First-principles data

rev-vdW-DF2 run on trigonal Sn₃S₂Se₄ (P-3m1, no. 164), iodine-for-selenium substitution (I_Se) (site 1 of 2), 1 in 16 finished: calculated energy separation between the highest filled and lowest empty states = 0.000 eV
GGA-PBEsol run on triclinic HfZr₃O₈ (P1, no. 1) finished: mixing energy relative to HfO₂ and ZrO₂ in the P21/c structure = 0.661 meV per atom
GGA-PBEsol run on rhombohedral AuGaAl (R-3m, no. 166) finished: calculated band gap = 0.00 eV
DFT-LDA run on Fe2CoNi (P4/mmm), (110) surface, 6.1 Å film finished: E_vac − E_F = 5.25 eV
PET-OMat-S (machine-learned potential) run on CrMoCN (P-6m2), (11-20) surface, 4.2 Å film finished: surface formation energy = 2.61 J m⁻²
GGA-PBE run on (010) orthorhombic MoPt₂ surface (Immm, no. 71), 3.9 Å film finished: E_vac − E_F = 5.56 eV
GGA-PBEsol run on rhombohedral NaYSe₂ (R-3m, no. 166) finished: static relative permittivity = 14.1
PET-OMat-S (machine-learned potential) run on cubic manganese diselenide (MnSe₂) (Pa-3, no. 205), neutral hydrogen interstitial (Hᵢ), 24-atom cell, Se-rich (remark: not the ground state) finished: defect formation energy = 0.79 eV
WC run on tetragonal TlInSe2 (I4/mcm), Zn substituting for In, 1 in 8 (remark: doubtful: it includes the strain energy of another functional's geometry) finished: substitutional energy = 0.51 eV
GGA-PBE run on monoclinic Ge₃Si (Cm, no. 8), neutral germanium-site vacancy (V_Ge) (site 3 of 9), 36-atom cell, Ge-rich finished: defect formation energy = 2.86 eV
PBE+D3(BJ) run on Mo3WS4Se4 (R3m), sheet, 1 layer finished: heat of formation = -0.72 eV per atom
GGA-PBE run on CoAl (R-3m) finished: volume = 11.6 Å3/atom
PBE+D3 run on monoclinic BiSb₃SSe₅ (Cm, no. 8) finished: calculated band gap = 0.29 eV
HSE06 hybrid DFT run on (10-10) wurtzite boron monophosphide surface, 5.5 Å film finished: calculated E_g (direct) = 2.538 eV [experiment: BP (F-43m): smallest direct gap 4.25 eV (film, photo- and electroreflectance)]
SevenNet-0 (machine-learned potential) run on tetragonal TiVC₂ (P4/mmm, no. 123), manganese-for-titanium substitution (Mn_Ti), 1 in 8 finished: substitutional energy = 1.96 eV
r2SCAN+rVV10 run on trigonal ZrSSe (P-3m1, no. 164), 2D slab, 4 layers finished: E_vac − E_VBM = 6.23 eV
GGA-PBEsol run on GeS (R3m), (11-20) surface, 3.8 Å film finished: E_vac − E_VBM = 4.95 eV [experiment: GeS (orthorhombic layered, Pnma): ionisation energy 5.74 eV (XPS)]
PET-MAD-S 1.6 (machine-learned potential) run on HfZr5N8 (R-3m) finished: isotropic aggregate V_S = 3.865 km s⁻¹, elastic-constant Debye temperature T_D = 540.7 K
rVV10 run on PtS2 (P-3m1), sheet, 4 layers finished: electron affinity = 5.04 eV
WC run on hexagonal NaLi₂Sb (P6₃mc, no. 186) (remark: doubtful: it includes the strain energy of another functional's geometry) finished: mixing energy relative to Na₃Sb and Li₃Sb in the P63/mmc structure = 26.90 meV per atom
GGA-PBE run on (11-20) WZ aluminium arsenide surface, 16.0 Å film finished: E_vac − E_VBM = 5.30 eV [experiment: AlAs (F-43m): ionisation energy 6 eV]
GGA-PBEsol run on Ge2N2O (Cmc21), (110) surface, 14.8 Å film finished: surface formation energy = 1.41 J m⁻²
PBE0@PBE run on monoclinic aluminum trichloride (AlCl₃) (C2/m, no. 12) finished: calculated band gap = 7.40 eV
r2SCAN meta-GGA run on triclinic HfZr₂Ti₃N₆ (P1, no. 1) finished: unit-cell edge length a = 3.119 Å, b-axis lattice constant = 6.239 Å, unit cell dimension c = 6.994 Å
MACE-MPA-0+D3(BJ) (machine-learned potential) run on (100) perovskite yttrium orthochromite surface, 8.3 Å film (remark: not the ground state) finished: surface formation energy = 1.82 J m⁻²
GGA-PBEsol run on (010) orthorhombic ZrPtSi₂ surface (Pmc2₁, no. 26), 20.8 Å film finished: surface formation energy = 2.53 J m⁻²
rSCAN run on cotunnite-type barium dichloride (remark: doubtful: it includes the strain energy of another functional's geometry) finished: heat of formation = -2.91 eV per atom [experiment: formation enthalpy -860.8 kJ/mol (298 K)]
BLYP run on orthorhombic copper(I) gallium oxide (CuGaO₂) (Pna2₁, no. 33), (100) surface plane, 5.3 Å film finished: calculated band gap = 0.53 eV [experiment: CuGaO2 (Pna21): optical gap 1.47 eV (at an unstated temperature, by diffuse reflectance, on a powder)]
GGA-PBEsol run on (11-20) rhombohedral In₄NP₃ surface (R3m, no. 160), 4.1 Å film (remark: doubtful: it includes the strain energy of another functional's geometry) finished: surface formation energy = 0.50 J m⁻²
GGA-PBEsol run on orthorhombic ZrTiGe₂ (Pmma, no. 51), neutral titanium-site vacancy (V_Ti), 32-atom cell finished: average outward relaxation of the first-neighbor shell around the defect = -0.085 Å, greatest distance moved by any host atom = 0.374 Å
GGA-PBE run on cubic Fe₃Cu (Pm-3m, no. 221) finished: N(E) within ~0.4 eV of E_F = 0.979 states/eV per atom, spin polarisation of the electronic states near the Fermi level = 6.75 %, largest single-site spin moment (m_max) = 2.000 μ_B
GGA-PBEsol run on (110) CsCl-type LiAg surface (Pm-3m, no. 221), 8.8 Å film (remark: doubtful) finished: N(E) within ~0.2 eV of E_F = 0.318 states/eV per atom